{"compound": "scheelite-type lutetium orthovanadate", "space_group": "I41/a", "method": "DFT (PBEsol)", "average volume per atom [A^3/atom]": 11, "measured": "LuVO4 (I41/amd): volume 12.80 Å³/atom (298 K, diffraction)"}
{"compound": "YAl2N3 (yttrium aluminum nitride)", "space_group": "Cm", "method": "HSE06@PBE", "calculated band gap [eV]": 3.6}
{"compound": "Hf1 O6 Si2", "space_group": "C2/c", "method": "DFT (PBE)", "Hf-site bond length averaged over the 6 nearest neighbours [Å]": 2.103}
{"compound": "GeSi7", "space_group": "P-43m", "system": "-2% uniaxial strain along [111]", "method": "GFN1-xTB (tight binding)", "strain energy E_s [meV/atom]": 3.822, "uniaxial stress (tension positive) [GPa]": -2.744}
{"compound": "AlGaO3 (aluminum gallium oxide)", "space_group": "R3c", "method": "DFT (LDA)", "formation enthalpy [eV per atom]": -2.8}
{"compound": "cadmium telluride", "space_group": "P6422", "method": "revPBE", "remark": "doubtful: the gap is so narrow that the bands may be crossed or inverted", "calculated band gap [eV]": 0.1, "measured": "CdTe (phase not stated): band gap 1.5 eV (rounded value)"}
{"compound": "As1 B1 P1 Tl1", "space_group": "R3m", "system": "-2% biaxial strain in the (11-20) plane", "method": "DFT (PBEsol)", "average volume per atom [A^3/atom]": 19}
{"compound": "Li1 O6 Sb1 Zn3", "space_group": "R-3c", "method": "HSE06@PBE", "calculated band gap [eV]": 3.2}
{"compound": "GeSi2O6", "space_group": "C222", "system": "-0.5% biaxial strain in the (001) plane", "method": "PET-OMat-S (machine-learned potential)", "strain energy E_s [meV/atom]": 0.271, "mean in-plane normal stress in the tension-positive convention [GPa]": -0.583}
{"compound": "Ta2NbWAl12 intermetallic", "space_group": "Pmmm", "system": "at 5 GPa", "method": "DFT (PBEsol)", "average volume per atom [A^3/atom]": 15}
{"compound": "GeSnO4", "space_group": "P-4m2", "method": "SevenNet-l3i5 (machine-learned potential)", "average volume per atom [A^3/atom]": 11}
{"compound": "Al2 As1 P1", "space_group": "R3m", "method": "HSE06@PBE", "calculated minimum direct energy gap [eV]": 2.881}
{"compound": "C5 Si4 Sn1", "space_group": "P3m1", "method": "DFT (r2SCAN)", "frequency of the lowest Γ-point optical mode (negative values denote imaginary frequencies) [cm^-1]": 105.9}
{"compound": "γ′-TaCo3", "system": "at 3 GPa", "method": "DFT (PBE)", "average DOS within approximately ±0.2 eV of the Fermi level [states/eV per atom]": 0.972, "mean Fermi speed [10⁵ m/s]": 2.491}
{"compound": "ScSr2TaO6 (scandium strontium tantalum oxide)", "space_group": "Pmm2", "method": "DFT (PBE)", "average volume per atom [A^3/atom]": 14}
{"compound": "RuCo2PtSi8 (ruthenium cobalt platinum silicide)", "space_group": "P2/m", "method": "DFT (PBE)", "remark": "doubtful: it includes the strain energy of another functional's geometry", "formation enthalpy [eV per atom]": -0.4}
{"compound": "Ge1 Si3 W2", "space_group": "Pm", "system": "+3% uniaxial strain along [001], other dimensions held", "method": "SevenNet-l3i5 (machine-learned potential)", "strain energy E_s [meV/atom]": 12.76, "uniaxial stress (tension positive) [GPa]": 8.972}
{"compound": "HfZr3O8 (hafnium zirconium oxide)", "space_group": "Amm2", "system": "-3% uniaxial strain along [001]", "method": "PET-MAD-S 1.6 (machine-learned potential)", "average volume per atom [A^3/atom]": 11}
{"compound": "AuGa2", "space_group": "Fm-3m", "method": "CHGNet 0.3.0 (machine-learned potential)", "longitudinal sound velocity v_l (polycrystalline) [km/s]": 2.851, "transverse sound velocity v_t of the polycrystalline aggregate [km/s]": 0.639, "Debye temperature from elastic wave velocities [K]": 80.11, "measured": "Debye temperature 140 K (from 197Au recoil-free fraction, Mössbauer recoil-free fraction)"}
{"compound": "Sc2Ru3Ni3C2", "space_group": "P-4m2", "system": "-2% biaxial strain in the (001) plane", "method": "DFT (PBE)", "a-axis lattice constant [Å]": 3.893, "length of lattice vector c [Å]": 8.127, "ρ_calc [g/cm3]": 7.998, "⟨d_NN⟩ [Å]": 2.122, "minimum first-shell distance around Ru [Å]": 1.950, "maximum first-shell Ru–neighbour separation r_max [Å]": 2.136}
{"compound": "LaNiCoGe2 (lanthanum nickel cobalt germanide)", "space_group": "I-4m2", "method": "DFT (PBEsol)", "formation enthalpy [eV per atom]": -0.7}
{"compound": "CuNi2O4 (copper nickel oxide)", "space_group": "Fd-3m", "method": "DFT (LDA)", "magnetic moment per atom [Bohr magnetons per atom]": 0.0}
{"compound": "Fe7Pt intermetallic", "space_group": "Im-3m", "system": "on the lattice of Fe7Co", "method": "DFT (PBE)", "magnetic moment per atom [Bohr magnetons per atom]": 2.0}
{"compound": "L21 Ni2MnSi", "method": "revPBE", "average DOS within approximately ±0.2 eV of the Fermi level [states/eV per atom]": 0.645, "mean Fermi speed [10⁵ m/s]": 4.193, "degree of spin polarisation around E_F [%]": -25.93, "maximum atom-resolved spin moment [Bohr magnetons]": 3.361}